Simulation summary

compound; space group; measured; method; result
Rb2LiVF6; Fm-3m; -; r2SCAN+U; formation energy -3.2 eV atom⁻¹
KAgO; I4/mmm, tetragonal; -; r2SCAN+rVV10; "rigidity modulus 15 GPa; Young's modulus (Y) 38 GPa"
KCr3Se2S3; C2/m; -; r²SCAN; net spin moment 0.3 μB/atom
Li3TaS4; I-42m; -; r2SCAN+rVV10; formation energy -1.3 eV atom⁻¹
ThPa2U; I4/mmm; -; r²SCAN; V/N 26 Å3/atom
Y₄AsP₂; I4/mmm, tetragonal; -; r²SCAN; V/N 26 Å3/atom
CrVF₄; C2/m, monoclinic; -; r2SCAN+U; formation energy -2.8 eV atom⁻¹
NbPtAl; Pnma, orthorhombic; -; r²SCAN; theoretical band-gap energy 0.0 eV
CsBi2Br7; P42/m; -; HSEsol; net spin moment 0.0 μB/atom
KNaMgTe₂; P-1, triclinic; -; GGA-PBE; "rigidity modulus 6 GPa; Young's modulus (Y) 17 GPa"
Ba₃Mn₂O₈; R-3m, rhombohedral; -; the learned potential PET-OMATPES (at r2SCAN+U's structures); "energy above the convex hull of other compositions from a machine-learning potential -58 meV per atom; machine-learned force field (MLFF) pressure in the DFT-optimised unit cell 0.3 GPa"
ScAuGe; F-43m, cubic; ScAuGe (P63mc): volume = 18.34 Å³/atom (diffraction); r²SCAN; V/N 20 Å3/atom
trigonal SrGe₂; -; volume = 25.11 Å³/atom (diffraction); HSE; V/N 25 Å3/atom
KAgLa₂Se₄; R-3m, rhombohedral; -; r²SCAN; "ρ 5.26 g/cc; signed distance to the hull of all other phases (positive above) 39 meV per atom; cohesion energy 4.49 eV atom⁻¹"
ScNiAs; Pnma, orthorhombic; -; r²SCAN; "ρ 6.52 g/cc; signed distance to the hull of all other phases (positive above) -28 meV per atom; cohesion energy 4.94 eV atom⁻¹; DOS at EF 0.05 per eV per atom"
K2HfF6; Cccm; -; r²SCAN; V/N 15 Å3/atom